Simulation summary

Compound	Space group	System	measured	Functional	Remark	Result
TaK₃Se₆	P1, No. 1	ISPIN = 1	-	DFT-r2SCAN	-	volume 32.6 Å³ per atom
CrCaO₃	Pnma, No. 62	-	ordered moment 1.38 μB (orthorhombic GdFeO3-type perovskite, powder, for Cr, 1.8 K, zero-field muon spin rotation)	r²SCAN+U	-	largest atomic moment 1.63 μB; magnetisation 0.00 T; lead of parallel spins over the best other order -27 meV per magnetic atom
CoAgBr₃	R3c, No. 161	-	-	r²SCAN+U+rVV10	-	formation energy -0.52 eV per atom
AlNaK₂P₂	Ibam, No. 72	-	-	DFT-PBE	-	volume 25.8 Å³ per atom
InY₃	Pm3̄m, No. 221	-	-	DFT-r2SCAN	-	shear modulus 31 GPa; Young's modulus 76 GPa
Co₂Fe₂KAs₄	P2/m, No. 10	-	-	DFT-r2SCAN	the magnetic order is undecided	magnetic moment 0.00 μB per atom
HfPdS₃	C2/m, No. 12	-	-	DFT-r2SCAN	-	magnetic moment 0.00 μB per atom
Ti₂Zr₂SbAs	I4mm, No. 107	-	-	DFT-r2SCAN	-	formation energy -0.89 eV per atom
SiB₆O₁₁	C2, No. 5	compare: mixture	-	DFT-PBE	-	volume in PBE 23.74 Å³ per atom; formation energy in PBE -2.449 eV per atom
CoMn₃B₄	Pm, No. 6	-	-	DFT-PBE	-	formation energy -0.43 eV per atom
CsLiGe2	Fd-3m	-	-	DFT-r2SCAN	-	magnetic moment 0.00 μB per atom
CsCl-type RhY	-	-	-	DFT-PBE	-	bulk modulus 109 GPa